crystal	space group	system	method	remark	result	measured
C20H16Br2	P-1, no. 2	at 1.5 GPa	r2SCAN+D3(BJ)	doubtful	reciprocal of the direction-averaged inverse hole effective mass 3.192 m₀	-
YLaO2Te	I4mm, no. 107	-1.6% biaxial strain in the (001) plane	BLYP	-	reciprocal of the direction-averaged inverse hole effective mass 0.492 m₀	-
Hg2Mg4S3Se3	P3m1	-	DFT (r2SCAN)	-	reciprocal of the direction-averaged inverse hole effective mass 0.417 m₀	-
karrooite (Ti2MgO5)	-	+3.6% shear strain between [010] and [100]	GFN1-xTB (tight binding)	-	reciprocal of the direction-averaged inverse hole effective mass 0.764 m₀; strain energy per atom 2.588 meV atom⁻¹; shear component of the stress tensor 2.316 GPa	-
Sc2Ge2O5	P-3m1	-	r2SCAN+rVV10	doubtful	reciprocal of the direction-averaged inverse hole effective mass 1.060 m₀	-
LiGeBiS3	P3m1, no. 156	-	GAM	-	reciprocal of the direction-averaged inverse hole effective mass 1.244 m₀; elastic constant C11 60.19 GPa; elastic constant C12 43.86 GPa; elastic constant C13 12.56 GPa; elastic constant C33 31.46 GPa	-
Al2Ga3P2Sb3	I-4m2, no. 119	-	TASK	-	reciprocal of the direction-averaged inverse hole effective mass 0.192 m₀	-
SrAg2GeS3Se	P21	-	DFT (r2SCAN)	-	reciprocal of the direction-averaged inverse hole effective mass 0.417 m₀	-
Ra2SH2	I4/mmm, no. 139	-	LAK	doubtful	reciprocal of the direction-averaged inverse hole effective mass 1.985 m₀	-
Al2CuAsSe2	I-4m2, no. 119	on the lattice of CuAl2PSe2	MS-B86bl	-	reciprocal of the direction-averaged inverse hole effective mass 0.425 m₀	-
C5H12Cl2N4OZn	P-1, no. 2	-	rVV10	doubtful	reciprocal of the direction-averaged inverse hole effective mass 4.538 m₀	-
CdBaSeTe	R3m, no. 160	-	DFT (PBEsol)	-	reciprocal of the direction-averaged inverse hole effective mass 0.451 m₀	-
TiHfCd2O6	R3, no. 146	+3% uniaxial strain along [0001]	N12	doubtful	reciprocal of the direction-averaged inverse hole effective mass 1.777 m₀	-
PdSi3P4	I-42m	-	DFT (r2SCAN)	doubtful	reciprocal of the direction-averaged inverse hole effective mass 0.280 m₀	-
InAl2Cu4BS8	C2, no. 5	+1% biaxial strain in the (001) plane	DFT (r2SCAN)	-	reciprocal of the direction-averaged inverse hole effective mass 0.931 m₀; strain energy per atom 1.684 meV atom⁻¹; ⟨σ∥⟩ (tension positive) 1.602 GPa	-
Sc2Si4O11	P-1, no. 2	at 3 GPa	MGGAC	doubtful	reciprocal of the direction-averaged inverse hole effective mass 4.913 m₀	-
NaLaZr2O6	R3	on the lattice of NaLaTi2O6	DFT (PBEsol)	-	reciprocal of the direction-averaged inverse hole effective mass 1.607 m₀; isotropic shear modulus μ (Hill approximation) 45.73 GPa; E_Hill 129.4 GPa; elastic constant C11 368.4 GPa; elastic constant C12 250.2 GPa	-
Al7P5As2	R3m, no. 160	-	DFT (PBEsol)	-	reciprocal of the direction-averaged inverse hole effective mass 0.393 m₀	-
WS2	P-6m2, no. 187	-	r2SCAN+D3(BJ)	-	reciprocal of the direction-averaged inverse hole effective mass 0.854 m₀	WS2 (single layer, P63/mmc): hole mass = 0.4 m_e (monolayer, film, 110 K, ARPES)
LiC2N3	Cmcm, no. 63	-	DFT (LDA)	-	reciprocal of the direction-averaged inverse hole effective mass 1.984 m₀	-
K2MnCl4Br2	I4/mmm	-1.2% uniaxial strain along [001]	DFT (PBEsol)	doubtful	reciprocal of the direction-averaged inverse hole effective mass 1.150 m₀	-
C22H18B2	P21/c, no. 14	-	rVV10	-	reciprocal of the direction-averaged inverse hole effective mass 2.986 m₀	-
C26H12Se8	P-1, no. 2	on the lattice of C26H12S8	TM	-	reciprocal of the direction-averaged inverse hole effective mass 0.831 m₀	-
CrMg3N4	C2/m, no. 12	-	DFT (PBEsol)	doubtful	reciprocal of the direction-averaged inverse hole effective mass 1.179 m₀	-
MgZnGa2Al2O8	Imm2	-1.5% biaxial strain in the (001) plane	DFT (PBEsol)	doubtful	reciprocal of the direction-averaged inverse hole effective mass 1.988 m₀	-
MnCaF6	Fm-3m, no. 225	-	vdW-DF-C09	doubtful	reciprocal of the direction-averaged inverse hole effective mass 5.774 m₀	-
GaN	R3m, no. 160	-	MVS	-	reciprocal of the direction-averaged inverse hole effective mass 0.453 m₀	GaN (wurtzite, P63mc): hole mass = 0.8 m_e
C10H24Cu2N4O8	P-1	at 8 GPa	HSE06+D3(BJ)	not the ground state; doubtful	reciprocal of the direction-averaged inverse hole effective mass 1.874 m₀	-
Sr9Te2SeC9	P-62m, no. 189	-	DFT (r2SCAN)	-	reciprocal of the direction-averaged inverse hole effective mass 0.668 m₀	-
GaInSSe	-	two-dimensional (2D) nanosheet, +1.5% biaxial strain in its plane	WC	-	reciprocal of the direction-averaged inverse hole effective mass 0.587 m₀	-
GdI3	-	sheet	DFT (PBEsol)	-	reciprocal of the direction-averaged inverse hole effective mass 0.446 m₀; maximum local spin moment 6.932 μ_B	-
HfAgScSe4	Imma, no. 74	-	DFT (r2SCAN)	-	reciprocal of the direction-averaged inverse hole effective mass 0.312 m₀	-